Compound	Space group	Case	Theory	K0 [GPa]	measured
zinc-blende mercury sulfide	-	-	DFT-PBEsol	60	HgS (P3221): bulk modulus 19.4 GPa (powder, high-pressure X-ray diffraction to 20 GPa)
Sb2Te3	R-3m	at 4.5 GPa	DFT (LDA)	68	Sb2Te3 (R-3m) at ambient pressure: bulk modulus 44.8 GPa (single crystal)
zinc silicon nitride (ZnSiN₂)	P3m1	-	PET-OMAD-S+D3(BJ) (machine-learned potential)	191	-
CaMg₂Bi₂	P3̄m1	-	DFT-PBE	35	bulk modulus 36 GPa (resonant ultrasound spectroscopy)
K₂Hg₂AsSb	P6̄m2	-	MACE-MPA-0+D3(BJ) (machine-learned potential)	27	-
Nb₄Co₇Cu	P2/m	-	SevenNet-0 (machine-learned potential)	201	-
zinc-blende cadmium selenide	-	-	PBE+D4	51	CdSe (wurtzite, P63mc): bulk modulus 53 GPa
TaMoCo₂	Cmmm	-	DFT-PBE	242	-
TaNbC₂	P4/mmm	-	DFT-PBE	314	-
PtAu	R3̄m	-	DFT-PBE	178	-
Si₃As₄	P6₃/m	-	DFT-PBE	52	-
FeCoPdNi	Pmm2	-	MACE-MPA-0 (machine-learned potential)	180	-